Computed values

Within DFT-LDA, TaNbO5 (space group Pm) (-1% uniaxial strain parallel to [001]) is found to have a volume per atom of 13.3 A^3/atom. Zn2HfSnO6 (space group R3) was studied in DFT (PBE), where its volume per atom equals 11.9 A^3/atom. HfTiO4 (space group P21) (-1% uniaxial strain parallel to [100]) was studied in DFT (PBE), where its volume per atom equals 10.7 A^3/atom. Within DFT (PBE), Na3CuI4 (space group R-3m) is found to have a volume per atom of 31.5 A^3/atom. AgScP2O7 (space group I-4m2) (pressurized to 2.5 GPa) was studied in PW91, where its volume per atom equals 10.8 A^3/atom. Within r2SCAN+D3(BJ), AlB4N3As2 (space group Cm) is found to have a volume per atom of 13.3 A^3/atom. Te3O4 (space group Pmmm) was studied in r2SCAN+D3(BJ)-ATM, where its volume per atom equals 21.6 A^3/atom. trigonal Te (under biaxial strain of +1% in the (0001) plane) was studied in r2SCAN+D4, where its volume per atom equals 35.1 A^3/atom. Experimentally, unstrained Te (P3121) has a volume of 33.99 Å³/atom (diffraction). CuInSn2O6 (space group Pmm2) (+1.2% uniaxial strain parallel to [001]) was studied in MACE-MPA-0 (machine-learned potential), where its volume per atom equals 14.7 A^3/atom. Within MACE-MPA-0 (machine-learned potential), V3O4 (space group Fd-3m) is found to have a volume per atom of 11.5 A^3/atom. Within revTPSS, SnSi3Ge4 (space group P-43m) is found to have a volume per atom of 23.2 A^3/atom. α-quartz SiO2 (space group P3121) (under biaxial strain of -1% in the (0001) plane) was studied in BKS (force field), where its volume per atom equals 12.5 A^3/atom. When unstrained SiO2 (P3121) is measured, the volume is 12.56 Å³/atom (diffraction). Within DFT (PBEsol), CdZn3S2Te2 (space group Cmm2) is found to have a volume per atom of 24.7 A^3/atom. Within vdW-DF2, Co2NiSi6 (space group I4/mmm) is found to have a volume per atom of 14.1 A^3/atom. Within DFT (PBEsol), Mg4SnSiO8 (space group F-43m) is found to have a volume per atom of 10.4 A^3/atom. HfVO4 (space group R-3m) was studied in PET-OMat-S (machine-learned potential), where its volume per atom equals 10.1 A^3/atom. Within r2SCAN+D3(BJ)-ATM, AlB3N4 (space group Imm2) (at 4 GPa) is found to have a volume per atom of 9.5 A^3/atom. YNbO4 (space group I-4m2) (pressurized to 8 GPa) was studied in DFT (PBEsol), where its volume per atom equals 13.9 A^3/atom. In the lab, YNbO4 (C2/c) at ambient pressure shows a volume of 12.36 Å³/atom (diffraction). Within DFT (PBEsol), ZB InP is found to have a volume per atom of 25.4 A^3/atom. In experiments on InP (F-43m), the volume is 25.03 Å³/atom (diffraction). SnSi7 (space group Amm2) (under biaxial strain of +2% in the (001) plane) was studied in DFT-LDA, where its volume per atom equals 21.5 A^3/atom. Within DFT (PBEsol), M'-YTaO4 (space group P2/c) (-1% uniaxial strain parallel to [001]) is found to have a volume per atom of 12.1 A^3/atom. In the lab, unstrained YTaO4 (P2/c) shows a volume of 12.25 Å³/atom (diffraction). Within PET-OMat-S (machine-learned potential), SiPb (space group I-4m2) is found to have a volume per atom of 24.5 A^3/atom. Within PW91, tetragonal LaC2 (space group I4/mmm) is found to have a volume per atom of 17.1 A^3/atom. In the lab, LaC2 (I4/mmm) shows a volume of 16.95 Å³/atom (diffraction). Within DFT-LDA, Al3PAsSb (space group P3m1) is found to have a volume per atom of 23.4 A^3/atom.